Simulation summary

Within DFT (PBEsol), the (100) surface of UPd2Ge2 [I4/mmm] (4.1 Å film) (remark: not the ground state; doubtful: the result may have an error that comes from the set-up or the analysis) is found to have a maximum site-projected spin moment of 2.279 μ_B.
Within HISS, the (11-20) face of NdAlH6 [R-3m] (6.3 Å film) is found to have a maximum site-projected spin moment of 2.870 μ_B.
Ca2OsInO6 [P21/c] was studied in r2SCAN meta-GGA (remark: not the ground state), where its maximum site-projected spin moment equals 1.631 μ_B.
Within MS-PBEl, the (110) face of zircon-type YbVO4 (9.9 Å film) (remark: 4f levels left out; 4f moments left out) is found to have a maximum site-projected spin moment of 0.000 μ_B.
Within r²SCAN+D3(BJ)-ATM, the (100) face of Fr2MoOCl5 [I4mm] (3.6 Å film) is found to have a maximum site-projected spin moment of 0.467 μ_B.
Within r2SCAN meta-GGA, YVO3 [Pnma] is found to have a maximum site-projected spin moment of 1.617 μ_B. As measured, it has an ordered moment of 1.72 μB (low-temperature perovskite phase (below 75 K), single crystal, for V, neutron diffraction magnetic refinement).
Within RS-DDH, an antimony-for-silicon substitution in Sr3SiO [Imma] (1 in 8) is found to have a maximum site-projected spin moment of 0.023 μ_B.
Within HSEsol, a two-dimensional (2D) nanosheet of Ta2CrS6 [C2/m] (2 layers) is found to have a maximum site-projected spin moment of 2.823 μ_B.
Within DFT (PBEsol), a niobium-for-silicon substitution (site 1 of 2) in two-layer pseudowollastonite (CaSiO3) (1 in 6) (remark: doubtful: two programs disagree under PBEsol) is found to have a maximum site-projected spin moment of 0.384 μ_B.
A (110) slab of Rb2MnCu2Te4 (about 8 Å thick (on the ordered crystal's own axes), with S for the outermost Te) was studied in r2SCAN meta-GGA, where its maximum site-projected spin moment equals 3.545 μ_B.
Within DFT (PBEsol), CuAlF6 [R-3] is found to have a maximum site-projected spin moment of 1.098 μ_B and a median optical excitation energy of 2.107 eV.
The (101) surface of Tl2MnCl2Br4 [I4/mmm] (11.4 Å film) was studied in r²SCAN+rVV10, where its maximum site-projected spin moment equals 3.098 μ_B.
Ba2RuAlO6 [R-3m] was studied in SOGGA (remark: not the ground state), where its maximum site-projected spin moment equals 1.836 μ_B.
An aluminum-for-germanium substitution in K2MnGeF6 [R-3] (1 in 4) was studied in r2SCAN meta-GGA, where its maximum site-projected spin moment equals 4.398 μ_B.
Within DFT-LDA, HMnOCl [Cmc21] is found to have a maximum site-projected spin moment of 4.781 μ_B.
A (101) slab of EuAgSeF (about 11 Å thick, with S for the outermost Se) was studied in HSE06 hybrid DFT, where its maximum site-projected spin moment equals 6.872 μ_B.
A zinc-for-manganese substitution in YMn3Al4O12 [Im-3] (1 in 6) was studied in DFT (PBEsol) (remark: not the ground state), where its maximum site-projected spin moment equals 3.585 μ_B.
A niobium-for-lutetium substitution (site 2 of 2) in X1-Lu2SiO5 (1 in 8) was studied in DFT (PBEsol) (remark: doubtful: two programs disagree under PBEsol), where its maximum site-projected spin moment equals 1.071 μ_B.
Within rSCAN, Cs2MgMnF6 [P4/mmm] is found to have a maximum site-projected spin moment of 4.624 μ_B.
Within DFT (PBEsol), KAg2FeV2O8 [P-3] (remark: not the ground state) is found to have a maximum site-projected spin moment of 3.827 μ_B. When it is measured, the ordered moment is 3 μB (for Fe, 1.5 K, neutron powder diffraction).
Within PBEsol+SOC, the (001) surface of PaCl4 [I41/amd] (5.6 Å film) (remark: doubtful) is found to have a maximum site-projected spin moment of 0.677 μ_B and a largest magnitude of the atomic orbital moment μL of 0.919 μ_B.
VCl3 [P-31m] was studied in r2SCAN meta-GGA, where its maximum site-projected spin moment equals 1.816 μ_B.
Within vdW-DF-cx+U, YMn3Al2Ga2O12 [C2/m] (remark: not the ground state) is found to have a maximum site-projected spin moment of 3.870 μ_B.
NiC4N2H8O4 [C2/m] was studied in PBEsol+U+SOC, where its maximum site-projected spin moment equals 1.778 μ_B and its largest magnitude of the atomic orbital moment μL equals 0.166 μ_B.
VB2F8 [C2/m] was studied in HLE16, where its maximum site-projected spin moment equals 2.886 μ_B.
A tungsten-for-aluminum substitution in YAP (YAlO3) (1 in 8) was studied in DFT-LDA (remark: doubtful: differences from other cells or methods may come from unequal k-meshes, smearings or other settings), where its maximum site-projected spin moment equals 1.767 μ_B.
Within DFT (PBEsol), the (11-20) face of CeAgGe [P63mc] (9.0 Å film) is found to have a maximum site-projected spin moment of 0.860 μ_B.
Within DFT (PBEsol), SrCu2B2O6 [I4/mcm] (remark: not the ground state) is found to have a maximum site-projected spin moment of 0.607 μ_B.
Within DFT (PBEsol), a neutral H interstitial in Cs2NaYCl6 [Fm-3m] (30-atom cell) (remark: doubtful) is found to have a maximum site-projected spin moment of 0.778 μ_B.
Within r²SCAN+D3(BJ)-ATM, the (11-20) face of Na2TaVSe4 [P-6m2] (3.5 Å film) is found to have a maximum site-projected spin moment of 1.992 μ_B.
Within HSE06 hybrid DFT, Co8Ni2Pt [C2/m] (remark: doubtful: the cells may be in different spin or electronic states, so their differences needn't come from the stated change) is found to have a maximum site-projected spin moment of 2.190 μ_B.
The (100) face of PbFCl-type CeOCl (4.0 Å film) was studied in PBEsol+U, where its maximum site-projected spin moment equals 0.987 μ_B.